In experiments on unstrained Ge3N4 (hexagonal), the density is 5.25 g/cm³ (powder, 298 K). In experiments on unstrained Ge3N4 (β, P63/m), a = 8.038, c = 3.074 Å. With GGA-PBE, we obtain for phenacite-type trigermanium tetranitride ((0001)-plane biaxial strain: +1%) a lattice constant a of 8.238 Å, a lattice constant c of 3.110 Å, a density of 4.977 g/cm³, a mean distance to the nearest neighbour of 1.868 Å, a shortest distance from Ge to its first shell of neighbours of 1.867 Å and a longest distance from Ge to its first shell of neighbours of 1.883 Å.
With PET-OMat-S (machine-learned potential), we obtain for Li2FeO3 (Cmc21) a lowest optical phonon at the zone centre (negative if imaginary) of 106.7 cm⁻¹.
Calculations on TaTi3Si2Ge2 (Pmmm, No. 47) with GGA-PBE (remark: doubtful: the average over energy may be far from the value at the Fermi level itself, and can even change the other way) yield a density of states within about 0.2 eV of the Fermi level of 0.623 states/eV per atom.
Calculations on 3R-MoSSe (R3m) with RPBE (remark: doubtful: it includes the strain energy of another functional's geometry) yield a formation energy of -0.64 eV per atom.
Calculations on Y6ScInN8 (C2/m, No. 12) (uniaxially strained by +2.25% along [001], zero transverse strain) with GGA-PBE yield a mean electron effective mass of 0.26 electron masses.
With PET-MAD-S 1.6+D3(BJ) (machine-learned potential), we obtain for In2SeS (R3m, No. 160) a shear modulus (Hill average) of 16.16 GPa, a Young's modulus (Hill average) of 41.28 GPa, an elastic constant C11 of 75.43 GPa, an elastic constant C12 of 27.08 GPa, an elastic constant C13 of 13.52 GPa and an elastic constant C33 of 38.83 GPa.
Calculations on ZnCdAl (P4mm, No. 99) with GGA-PBE yield a formation energy of 0.09 eV per atom.
Calculations on WMoS6 (P4/mmm) with r²SCAN yield a formation energy of -0.06 eV per atom.
Calculations on WMoS2Se2 (P3m1, No. 156) ((0001) plane strained biaxially by +1.5%, remaining dimensions unchanged) with GFN1-xTB (tight binding) yield a hole mass (harmonic mean over directions) of 0.672 m_e, an energy relative to the unstrained cell of 4.957 meV/atom and a mean in-plane stress, positive in tension of 2.796 GPa.
Calculations on niobium(III) nitride (Fm-3m, No. 225) with PW91 yield a density of states within about 0.2 eV of the Fermi level of 0.505 states/eV per atom.
Calculations on GaAl3S4 (I-42m, No. 121) with PW91 yield a density of states within about 0.2 eV of the Fermi level of 0.069 states/eV per atom.
Calculations on HfTiW2Si4 (Pmm2, No. 25) with SCAN yield a density of states within about 0.2 eV of the Fermi level of 0.441 states/eV per atom.
Calculations on TeSi3O8 (C2) with GGA-PBE yield a volume of 16.0 Å³ per atom.
Calculations on AuIn4 (Ccce, No. 68) ((010)-plane biaxial strain: +2%) with GGA-PBEsol yield a volume of 24.3 Å³ per atom.
Calculations on PbSiAsSb (R3m, No. 160) with DFT-LDA (remark: doubtful: the gap is so narrow that the bands may be crossed or inverted) yield a calculated band gap of 0.12 eV.
Calculations on LuYNi4Si4 (C2/m, No. 12) with GGA-PBEsol yield a volume of 14.3 Å³ per atom.
With GGA-PBEsol, we obtain for InGa2As3 (I-4m2, No. 119) a lattice constant a of 4.098 Å, a lattice constant c of 17.48 Å, a density of 5.418 g/cm³, a mean distance to the nearest neighbour of 2.491 Å, a shortest distance from Ga to its first shell of neighbours of 2.467 Å and a longest distance from Ga to its first shell of neighbours of 2.474 Å.
With PET-OMat-S+D3(BJ) (machine-learned potential), we obtain for Hg2SeTe (P-4m2, No. 115) a volume of 32.3 Å³ per atom.
With GGA-PBEsol, we obtain for NbTi3O8 (Pmm2, No. 25) ((100)-plane biaxial strain: +3%) a volume of 17.9 Å³ per atom.
With DFT-LDA, we obtain for InScO3 (R32, No. 155) a formation energy of -2.88 eV per atom.
Calculations on a sheet of InSbS3 with HSE (remark: doubtful) yield an electron affinity of 5.06 eV.
With LAK, we obtain for BC2N (Pmm2) a volume of 6.0 Å³ per atom.
Calculations on InSc2F9 (Cmmm, No. 65) with GGA-PBE yield a mean electron effective mass of 1.11 electron masses.
Measurements on unstrained BaTiO3 (Pm-3m) find a volume of 12.89 Å³/atom (diffraction). Calculations on cubic barium titanium oxide (Pm-3m, No. 221) ((001)-plane biaxial strain: +1%) with PET-OMAD-S (machine-learned potential) yield a volume of 12.7 Å³ per atom.